Simulation summary

WMoS2Se2 (space group P3m1, #156) / PBE+D3(BJ) / cell volume per atom: 18.6 Å^3/atom
Ti5Fe3NiSb4 (space group R3m) / GGA-PBE / cell volume per atom: 16.8 Å^3/atom
CdHgTe2 (space group P-4m2, #115), -1% uniaxial strain along [100] / GGA-PBEsol / cell volume per atom: 34.3 Å^3/atom
TiSi2O6 (space group C2, #5) / r²SCAN / cell volume per atom: 14.3 Å^3/atom
Li6NBr3 (space group Fm-3m), at 16 GPa / GGA-PBE / cell volume per atom: 13.3 Å^3/atom; vs experiment: Li6NBr3 (Fm-3m) at ambient pressure: volume = 17.59 Å³/atom (diffraction)
Y2FeGa10 (space group I4/mmm, #139) / GGA-PBE / cell volume per atom: 19.1 Å^3/atom
Y2Co8GaAl (space group Cmmm, #65) / GGA-PBEsol / cell volume per atom: 13.7 Å^3/atom
hexagonal LaCl3 (space group P63/m), at 8 GPa / PET-OMAD-S (machine-learned potential) / cell volume per atom: 22.4 Å^3/atom
TiVO4 (space group I41md), +2.25% biaxial strain in the (001) plane / GGA-PBEsol / cell volume per atom: 10.3 Å^3/atom
SC16 aluminum arsenide / GGA-PBEsol / cell volume per atom: 20.9 Å^3/atom; vs experiment: AlAs (F-43m): volume = 22.67 Å³/atom (diffraction)
Mo (space group P63/mmc) / GGA-PBEsol / cell volume per atom: 15.6 Å^3/atom; vs experiment: Mo (Im-3m): volume = 15.58 Å³/atom (diffraction)
Co2PtPd2Si5 (space group P4mm) / PET-OMat-S (machine-learned potential) / cell volume per atom: 12.9 Å^3/atom
Pb6C5Ge (space group P31m, #157) / LDA / cell volume per atom: 20.1 Å^3/atom
pyrochlore cadmium pyrotantalate / PET-OMat-S+D3(BJ) (machine-learned potential) / cell volume per atom: 13.0 Å^3/atom; vs experiment: volume = 12.71 Å³/atom (diffraction)
InAlSb2 (space group R3m, #160) / LDA / cell volume per atom: 31.1 Å^3/atom
ZnSiN2 (zinc silicon nitride) (space group P3m1, #156) / WC / cell volume per atom: 10.5 Å^3/atom
HfZrMo2N4 (space group Pmm2, #25), -1% biaxial strain in the (001) plane / GGA-PBEsol / cell volume per atom: 10.5 Å^3/atom
SnO2 (tin dioxide) (space group P3121, #152), +1% biaxial strain in the (10-10) plane / GGA-PBE / cell volume per atom: 18.6 Å^3/atom; vs experiment: unstrained SnO2 (P42/mnm): volume = 11.91 Å³/atom (diffraction)
Ce2NAs (space group P3m1) / SevenNet-l3i5 (machine-learned potential) / cell volume per atom: 24.9 Å^3/atom
cubic LAO, +1.2% biaxial strain in the (111) plane / GGA-PBEsol / cell volume per atom: 10.9 Å^3/atom; vs experiment: unstrained LaAlO3 (Pm-3m): volume = 11.11 Å³/atom (diffraction)
Pb2BiTaO6 (space group Amm2) / r²SCAN / cell volume per atom: 16.9 Å^3/atom
Si7Ge3Sn4 (space group R3m, #160), at 3 GPa / r²SCAN / cell volume per atom: 23.5 Å^3/atom
Hg4SeS3 (space group P-43m, #215) / Stillinger-Weber (force field) / cell volume per atom: 25.8 Å^3/atom
MgCdSeTe (space group Pmm2, #25) / LDA / cell volume per atom: 29.9 Å^3/atom